DFT results

Q: What does r2SCAN+SOC give for GaMoTi2 [#123]?
A: The density of states within about 0.2 eV of the Fermi level is 0.614 states/eV per atom and the mean Fermi velocity is 3.824 10⁵ m/s.

Q: What does r²SCAN give for Pt3ZrSi2 [#191]?
A: The density of states within about 0.2 eV of the Fermi level is 0.752 states/eV per atom, the shear modulus (Hill average) is 49.53 GPa, the Young's modulus (Hill average) is 137.6 GPa, the elastic constant C11 is 255.9 GPa, the elastic constant C12 is 170.3 GPa and the elastic constant C13 is 164.1 GPa.

Q: What does optB86b-vdW give for SnTiSe4 [#164]?
A: The density of states within about 0.2 eV of the Fermi level is 0.210 states/eV per atom.

Q: What does HSE give for RuDyAsO [#129] (in the unit cell of LaRuAsO)?
A: The density of states within about 0.2 eV of the Fermi level is 0.164 states/eV per atom, the spin polarisation near the Fermi level is -1.72 % and the largest spin moment on one atom is 4.945 μB.
Experiment gives unstrained RuDyAsO (Pmmn) an ordered moment of 7.6 μB (polycrystal, for Dy, 1.5 K, neutron powder diffraction).

Task: estimate the r2SCAN+SOC result for Ti4ZnC2S [P-6m2].
Answer: density of states within about 0.2 eV of the Fermi level 0.459 states/eV per atom

Q: What does GGA-PBEsol give for Hf5Pt3 [P-4m2] (+3% uniaxial strain along [001], other dimensions held)?
A: The density of states within about 0.2 eV of the Fermi level is 0.731 states/eV per atom, the energy relative to the unstrained cell is 17.09 meV/atom and the uniaxial stress, positive in tension is 9.371 GPa.

Q: What does r²SCAN give for InAuPtCa [#160] (in the unit cell of SrPtAuIn)?
A: The density of states within about 0.2 eV of the Fermi level is 0.451 states/eV per atom, the mean Fermi velocity is 7.535 10⁵ m/s, the Drude plasma energy (mean over directions) is 5.866 eV, the Drude plasma energy (in the basal plane) is 6.744 eV, the Drude plasma energy (along c) is 3.502 eV and the resistivity times mean free path, ρλ (mean over directions) is 12.95 10⁻¹⁶ Ω m².

Task: estimate the HSE result for PbCoFeCr [#216] (remark: doubtful: the cells may be in different spin or electronic states, so their differences needn't come from the stated change).
Answer: density of states within about 0.2 eV of the Fermi level 0.251 states/eV per atom, spin polarisation near the Fermi level 53.95 % and largest spin moment on one atom 3.702 μB

Q: What does vdW-DF-cx give for Ge2Se3 [#166]?
A: The density of states within about 0.2 eV of the Fermi level is 0.470 states/eV per atom.

Q: What does GGA-PBEsol give for ZrCuSe2 [#164] (in the unit cell of LiZrSe2)?
A: The density of states within about 0.2 eV of the Fermi level is 0.463 states/eV per atom, the mean Fermi velocity is 4.583 10⁵ m/s, the Drude plasma energy (mean over directions) is 4.000 eV, the Drude plasma energy (in the basal plane) is 4.654 eV, the Drude plasma energy (along c) is 2.167 eV and the resistivity times mean free path, ρλ (mean over directions) is 16.54 10⁻¹⁶ Ω m².

Task: estimate the optB86b-vdW result for full-Heusler GaMnCo2 (under uniaxial strain of +1.6% in the [110] direction, other dimensions fixed).
Answer: density of states within about 0.2 eV of the Fermi level 0.601 states/eV per atom, mean Fermi velocity 1.841 10⁵ m/s, spin polarisation near the Fermi level 71.21 % and largest spin moment on one atom 2.712 μB
Experiment gives unstrained GaMnCo2 (L21, Fm-3m) an ordered moment of 3 μB (for Mn).

Task: estimate the GGA-PBEsol result for CuNi3Al4 [Cmmm].
Answer: density of states within about 0.2 eV of the Fermi level 0.319 states/eV per atom, shear modulus (Hill average) 77.07 GPa, Young's modulus (Hill average) 199.8 GPa, Poisson's ratio (Hill average) 0.296, longitudinal speed of sound in a polycrystal 6.646 km/s and transverse speed of sound in a polycrystal 3.577 km/s

Task: estimate the PBEsol+SOC result for Al4Co5Si [#123].
Answer: density of states within about 0.2 eV of the Fermi level 0.572 states/eV per atom, largest spin moment on one atom 0.440 μB and largest orbital moment on one atom, in size 0.014 μB

Task: estimate the GGA-PBEsol result for Ti4Si3Ge [Cmmm].
Answer: density of states within about 0.2 eV of the Fermi level 0.574 states/eV per atom

Q: What does GGA-PBEsol give for ZnAu4Hf [#65]?
A: The density of states within about 0.2 eV of the Fermi level is 0.369 states/eV per atom, the shear modulus (Hill average) is 28.52 GPa, the Young's modulus (Hill average) is 80.80 GPa, the Drude plasma energy (mean over directions) is 4.688 eV, the resistivity times mean free path, ρλ (mean over directions) is 16.26 10⁻¹⁶ Ω m² and the Poisson's ratio (Hill average) is 0.417.

Q: What does r2SCAN+rVV10 give for Ag2Al [I4/mmm]?
A: The density of states within about 0.2 eV of the Fermi level is 0.209 states/eV per atom and the mean Fermi velocity is 12.52 10⁵ m/s.